Task: estimate the r²SCAN result for rhombohedral BaSiF6 in R-3.
Answer: ρ 4.304 g/cm^3, average distance from each atom to its closest neighbor 1.827 Å, a 5.145 Å, c lattice constant 14.11 Å and average distance from the Ba site to its 6 nearest neighbors 2.757 Å
Experiment gives BaSiF6 (R-3m) a density of 4.279 g/cm³ (288 K).

Task: estimate the r²SCAN result for hexagonal GaZn2Ni in P63/mmc.
Answer: ρ 7.847 g/cm^3, average distance from each atom to its closest neighbor 2.424 Å, a 4.059 Å, c lattice constant 7.689 Å and average distance from the Ga site to its 3 nearest neighbors 2.343 Å

Q: What does r²SCAN give for tetragonal Cu3AgNi2 in P4/mmm?
A: The ρ is 9.554 g/cm^3, the average distance from each atom to its closest neighbor is 2.481 Å, the a is 2.691 Å, the c lattice constant is 9.985 Å and the average distance from the Ni site to its 12 nearest neighbors is 2.523 Å.

Q: What does GGA-PBEsol give for Ti3Ir2Cu2Al in Pmm2?
A: The ρ is 9.863 g/cm^3, the average distance from each atom to its closest neighbor is 2.513 Å, the a is 4.304 Å, the b is 4.364 Å, the c lattice constant is 6.114 Å and the average distance from the Ir site to its 14 nearest neighbors is 2.814 Å.

Task: estimate the GGA-PBEsol result for tetragonal SnCo2Fe in P4/mmm (remark: doubtful).
Answer: ρ 9.428 g/cm^3

Task: estimate the GGA-PBEsol result for cubic Cr2MgO4 in Fd-3m (remark: not the ground state).
Answer: ρ 4.420 g/cm^3, average distance from each atom to its closest neighbor 1.979 Å, a 8.330 Å and average distance from the Cr site to its 6 nearest neighbors 1.988 Å
Experiment gives it a density of 4.39 g/cm³ (magnesiochromite (spinel)) and a = 8.336 Å (powder X-ray diffraction of crushed crystal).

Task: estimate the r²SCAN result for rhombohedral Co9MoTa2 in R3m.
Answer: ρ 11.89 g/cm^3, average distance from each atom to its closest neighbor 2.458 Å, a 5.086 Å, c lattice constant 18.48 Å and average distance from the Mo site to its 12 nearest neighbors 2.537 Å

Task: estimate the GGA-PBEsol result for Li2ZnGeS4 in Ama2.
Answer: ρ 2.975 g/cm^3, average distance from each atom to its closest neighbor 2.262 Å, a 7.771 Å, b 7.847 Å and c lattice constant 10.26 Å
Measurements on Li2ZnGeS4 (α, orthorhombic) find a density of 2.922 g/cm³ (X-ray density).

Task: estimate the r²SCAN result for orthorhombic InCuSe2 in Ima2 (C2-ordered).
Answer: ρ 5.684 g/cm^3, average distance from each atom to its closest neighbor 2.459 Å, a 8.209 Å, b 8.220 Å and c lattice constant 11.65 Å
As measured, InCuSe2 (chalcopyrite, I-42d) has a density of 5.77 g/cm³.

Q: What does GGA-PBEsol give for monoclinic Ag3Pd4Ta2 in C2/m?
A: The ρ is 13.19 g/cm^3, the average distance from each atom to its closest neighbor is 2.738 Å, the a is 8.706 Å, the b is 3.914 Å, the c lattice constant is 8.533 Å and the angle β between the conventional lattice vectors a and c is 105.9 degrees.

Q: What does r²SCAN give for Ga4Al3NAs6 in R3m?
A: The ρ is 4.657 g/cm^3, the average distance from each atom to its closest neighbor is 2.340 Å, the a is 3.897 Å, the c lattice constant is 66.98 Å and the average distance from the As site to its 4 nearest neighbors is 2.422 Å.

Q: What does r²SCAN give for orthorhombic ZrAl4GeSe10 in Amm2?
A: The ρ is 4.489 g/cm^3, the average distance from each atom to its closest neighbor is 2.513 Å, the a is 12.26 Å, the b is 5.120 Å, the c lattice constant is 12.51 Å and the mean distance between the Se site and its first-shell neighbors is 2.593 Å.

Task: estimate the r²SCAN result for triclinic NiZr2Si in P-1.
Answer: ρ 6.431 g/cm^3 and average distance from each atom to its closest neighbor 2.517 Å

Q: What does HSE give for monoclinic LaKSiSe2S2 in P21?
A: The ρ is 3.556 g/cm^3, the average distance from each atom to its closest neighbor is 2.456 Å, the a is 6.760 Å, the b is 6.878 Å, the c lattice constant is 9.081 Å and the angle β between the conventional lattice vectors a and c is 108.7 degrees.

Q: What does GGA-PBEsol give for Zr4MnCu in P4/mmm?
A: The ρ is 7.387 g/cm^3, the average distance from each atom to its closest neighbor is 2.773 Å, the a is 3.177 Å, the c lattice constant is 10.77 Å and the mean distance between the Zr site and its first-shell neighbors is 3.058 Å.

Task: estimate the HSE result for rhombohedral SbTiO3 in R3m.
Answer: ρ 5.250 g/cm^3, average distance from each atom to its closest neighbor 1.982 Å, a 5.755 Å, c lattice constant 7.199 Å and average distance from the Ti site to its 6 nearest neighbors 2.082 Å

Q: What does r²SCAN give for monoclinic TaZn2N3 in C2/m?
A: The ρ is 9.367 g/cm^3, the average distance from each atom to its closest neighbor is 2.121 Å, the a is 5.399 Å, the b is 9.272 Å, the c lattice constant is 5.354 Å and the angle β between the conventional lattice vectors a and c is 110.6 degrees.

Q: What does r²SCAN give for monoclinic HfTaCr2C4 in P2/m (remark: not the ground state)?
A: The ρ is 10.18 g/cm^3, the average distance from each atom to its closest neighbor is 2.154 Å, the a is 5.213 Å, the b is 3.137 Å, the c lattice constant is 5.439 Å and the angle β between the conventional lattice vectors a and c is 110.2 degrees.

Q: What does r²SCAN give for monoclinic PdCuCoY4 in P2/m?
A: The ρ is 6.131 g/cm^3, the average distance from each atom to its closest neighbor is 2.918 Å, the a is 8.361 Å, the b is 4.794 Å, the c lattice constant is 8.411 Å and the angle β between the conventional lattice vectors a and c is 110.1 degrees.

Task: estimate the HSE result for monoclinic BeCdMg4S6 in P2/m.
Answer: ρ 3.247 g/cm^3, average distance from each atom to its closest neighbor 2.453 Å, a 6.374 Å, b 3.686 Å, c lattice constant 8.949 Å and angle β between the conventional lattice vectors a and c 91.34 degrees

Task: estimate the r²SCAN+D3(BJ) result for hexagonal Re2WS4Se2 in P-6m2.
Answer: ρ 7.900 g/cm^3, average distance from each atom to its closest neighbor 2.435 Å, a 3.280 Å, c lattice constant 19.01 Å and average distance from the Re site to its 6 nearest neighbors 2.389 Å

Task: estimate the GGA-PBEsol result for Ag2Sn5 in C2/m.
Answer: ρ 8.155 g/cm^3, average distance from each atom to its closest neighbor 3.017 Å, a 5.735 Å, b 3.401 Å, c lattice constant 17.08 Å and angle β between the conventional lattice vectors a and c 98.42 degrees

Q: What does GGA-PBEsol give for Rh3PO7 in R3m?
A: The ρ is 5.553 g/cm^3, the average distance from each atom to its closest neighbor is 1.736 Å, the a is 8.277 Å, the c lattice constant is 6.831 Å and the average distance from the Rh site to its 5 nearest neighbors is 2.004 Å.

Task: estimate the r²SCAN result for tetragonal SnCs2Br4I2 in I4/mmm.
Answer: ρ 4.406 g/cm^3, average distance from each atom to its closest neighbor 2.988 Å, a 8.087 Å, c lattice constant 11.04 Å and mean distance between the Br site and its first-shell neighbors 2.647 Å